Calculated properties

Co21MnMoB6 [F-43m]; r²SCAN; formation energy -0.1 eV per atom
CrMn2O6 [C2/m]; r²SCAN; calculated band gap 0.5 eV
NbNi2Ba3O9 [R3m]; r2SCAN+U; largest atomic moment 2.03 μB; magnetisation 0.17 T
Ni3Lu7 [P63mc]; GGA-PBE; formation energy -0.3 eV per atom
K3OI [Pm-3m]; AFQMC on cohesion (with the RPA's size correction); cohesive energy by AFQMC 2.79 eV per atom; share of the cohesive energy that comes from correlation 44 %
ThTl2Cl6 [C2/c]; HSE06 with spin-orbit coupling; excess of the least direct gap over the band gap with spin-orbit coupling in HSE06 0.08 eV
FeGa2CrO6 [Pc]; r2SCAN+U; calculated least direct gap 2.53 eV
GaIn4P5 [P21]; r²SCAN; formation energy -0.4 eV per atom
CoRbO2 [C222]; r2SCAN+U; density 4.11 g/cm³; vs experiment: CoRbO2 (orthorhombic, Pbca): density = 4.46 g/cm³ (powder, directly measured, not X-ray density)
RuLuO4 [P21/c]; r²SCAN; magnetic moment 0.0 μB per atom
Co2LiAsO6 [C2/m]; r²SCAN; density 4.89 g/cm³; cohesive energy 4.61 eV/atom
CeSrN2 [R-3m]; r²SCAN; density 6.19 g/cm³; energy above competing phases -115 meV/atom; cohesive energy 5.24 eV/atom
KNH2 [P21/m], gap: G0W0, wavelength: 589, thickness: 500; r²SCAN; calculated Kane energy of the transition across the least direct gap 1.48 eV
Cs4Mn3V4O15 [R3]; r2SCAN+U; volume 20 Å³ per atom
ThPb [I41/amd]; r²SCAN; calculated band gap 0.0 eV
BiLaTe [Pnma]; HSE; calculated least direct gap 0.79 eV
W3CuTe2I3 [P-1]; HSE; calculated least direct gap 1.36 eV
Cs2NaNbF6 [Fm-3m]; r²SCAN; density 4.70 g/cm³; energy above competing phases 17 meV/atom; cohesive energy 4.49 eV/atom
Mn2SeS [P-6m2]; r2SCAN+rVV10; density 5.07 g/cm³; energy above competing phases 13 meV/atom; cohesive energy 4.18 eV/atom
LuNi2Si [P63/mmc]; r²SCAN; bulk modulus 127 GPa
alpha-ZrNCl; rev-vdW-DF2; volume 20 Å³ per atom; vs experiment: ZrNCl (R-3m): volume = 17.29 Å³/atom (diffraction)
CsUTiTe5 [Pmma]; r2SCAN+rVV10 (remark: the magnetic order is undecided); largest atomic moment 2.28 μB; magnetisation 0.00 T; size of the spin polarisation at Fermi level 0.0 %; lead of parallel spins over the best other order -1 meV per magnetic atom
CsMn2AsS [Cmmm]; r2SCAN+rVV10; formation energy -1.0 eV per atom
Al2Pd3Ca [P6/mmm]; r²SCAN; magnetic moment 0.0 μB per atom